| crystal | space group | case | measured | method | remark | result |
|---|---|---|---|---|---|---|
| Rb₂CdF₂Cl₂ | I4/mmm | - | - | AM05 | - | atomic volume 24.3 Å³/atom |
| MgWS4 | P2/c | -4.5% biaxial strain in the (100) plane | - | PET-MAD-S 1.6 (machine-learned potential) | - | lowest optical-branch frequency at the BZ center (negative for an imaginary mode) 50.88 cm-1 |
| LiBaBi | P-6m2 | - | - | WC | - | calculated E_g (direct) 0.331 eV |
| La₂PtAu | R3m | - | - | HSE06 hybrid DFT | - | lowest optical-branch frequency at the BZ center (negative for an imaginary mode) 65.72 cm-1 |
| Sn₂PbGeSe₈ | P2/m | shear strain of +4.5% between the [100] and [010] directions | - | rVV10 | - | near-Fermi-level density of states (DOS, window half-width ≈ 0.4 eV) 0.556 states/eV per atom; strain energy 3.389 meV per atom; shear stress τ 0.890 GPa |
| hexagonal nickel(II) sulfide | - | - | - | BLYP | - | near-Fermi-level density of states (DOS, window half-width ≈ 0.2 eV) 0.697 states/eV per atom |
| CsNaOsO₄ | I-4 | - | - | r2SCAN meta-GGA | - | mass per unit volume 4.163 g/cc; average distance from each atom to its closest neighbor 2.055 Å; lattice parameter a 6.378 Å; c-axis length 8.043 Å; Na-site bond length averaged over the 4 nearest neighbours 2.323 Å |
| Hf2MoIn | P4/mmm | - | - | WC | - | ΔH_f -0.24 eV atom⁻¹ |
| Ti₄Pt₄In₂BiSb | I-4 | - | - | r2SCAN meta-GGA | doubtful | low-frequency dielectric constant 25.9 |
| BaMg₂O₃ | Immm | - | - | r2SCAN meta-GGA | without LO-TO splitting | maximum zone-center phonon frequency (no LO-TO splitting) 532 cm-1 |
| TiGaB | P-6m2 | under biaxial strain of +1% in the (0001) plane, other dimensions fixed | - | r2SCAN meta-GGA | - | near-Fermi-level density of states (DOS, window half-width ≈ 0.2 eV) 0.154 states/eV per atom; Fermi-surface average of v_F 3.163 10⁵ m/s; strain energy 3.667 meV per atom; avg. in-plane stress (+ = tension) 4.675 GPa |
| Na₂CdSnS₄ | I-4 | shear strain of +3.38% between the [110] and [001] directions | - | OFR2 | - | shear stress τ 0.526 GPa |
| CrCoGe | P63/mmc | - | - | HSE06 hybrid DFT | - | calculated bandgap energy 0.00 eV |
| K₃BO₃ | P6₃/m | - | - | DFT (PBEsol) | - | low-frequency dielectric constant 4.1 |
| FeTaF₆ | Fm-3m | - | - | r2SCAN+rVV10 | - | ΔH_f -2.89 eV atom⁻¹ |
| SbPO5 | P4/nmm | - | - | DFT (PBEsol) | - | electron effective mass 0.31 m0 |
| Cu2HgIn2Se5 | Cm | - | - | HSE06 hybrid DFT | - | ΔH_f -0.53 eV atom⁻¹ |
| BaCuGa | P4/nmm | in the unit cell of BaPdGa | - | DFT (PBEsol) | - | c-axis resistivity–mean free path product 44.82 10⁻¹⁶ Ω m² |
| Mg₄GeS₅ | I4 | - | - | HSE06 hybrid DFT | doubtful: it includes the strain energy of another functional's geometry | ΔH_f -1.25 eV atom⁻¹ |
| ZrIr₂Li | P4/mmm | - | - | r2SCAN meta-GGA | - | near-Fermi-level density of states (DOS, window half-width ≈ 0.2 eV) 0.534 states/eV per atom; direction-averaged Drude plasma frequency 5.418 eV; basal-plane Drude plasma energy ħω_p 6.063 eV; unscreened plasma frequency along c 3.816 eV; direction-averaged ρλ 10.47 10⁻¹⁶ Ω m²; (ρλ)_ab 8.440 10⁻¹⁶ Ω m² |
| Y2Hf2GeSi | P4mm | - | - | r2SCAN meta-GGA | - | ΔH_f -0.72 eV atom⁻¹ |
| Hf2Al | I4/mmm | - | - | HSE06 hybrid DFT | - | atomic volume 20.3 Å³/atom |
| ZnSiN2 | I-42d | +2% biaxial strain in the (110) plane, other dimensions held | - | PET-OMat-S (machine-learned potential) | - | lowest optical-branch frequency at the BZ center (negative for an imaginary mode) 160.5 cm-1 |
| CsLuScF₇ | Amm2 | - | - | DD-r2SCANH | - | calculated bandgap energy 11.76 eV |
| Sc₂MnIr₂Sn | P-3m1 | - | - | MACE-MPA-0 (machine-learned potential) | - | ΔH_f -0.60 eV atom⁻¹ |
| pyrite-type GeN2 | Pa-3 | at 15 GPa | - | DFT (PBEsol) | without LO-TO splitting | maximum zone-center phonon frequency (no LO-TO splitting) 1047 cm-1 |
| wurtzite GaSb | P63mc | - | GaSb (P63mc): band gap = 0.84 eV (nanostructure, monochromated valence EELS onset) | HSE06 hybrid DFT | - | calculated bandgap energy 0.75 eV |
| tetragonal silver indium selenide | - | - | thermal conductivity = 3 W/(m K) (298 K), thermal conductivity = 3 W/(m K) (chalcopyrite, 300 K) | PET-MAD-S 1.6+D3(BJ) (machine-learned potential) | - | orientation-averaged phonon thermal conductivity at 300 K 0.474 W m⁻¹ K⁻¹; lattice thermal conductivity perpendicular to the c axis at 300 K 0.477 W m⁻¹ K⁻¹; c-axis lattice thermal conductivity at 300 K 0.468 W m⁻¹ K⁻¹; κ_l,avg (300 K, no isotope scattering) 0.475 W m⁻¹ K⁻¹ |
| InGaAl2N3Sb | Pm | on the lattice of InGaAl2N3As | - | PET-MAD-S 1.6 (machine-learned potential) | without LO-TO splitting | maximum zone-center phonon frequency (no LO-TO splitting) 643 cm-1 |
| TiNbZn₂ | P4/mmm | - | - | HSE12 | - | calculated bandgap energy 0.00 eV |
| GaAlB₂N₄ | Amm2 | under biaxial strain of +1.6% in the (001) plane, other dimensions fixed | - | DD-PBE0 | - | calculated bandgap energy 4.66 eV |
| YPd₂Si₂ | I4/mmm | - | - | DFT-LDA | - | ΔH_f -1.03 eV atom⁻¹ |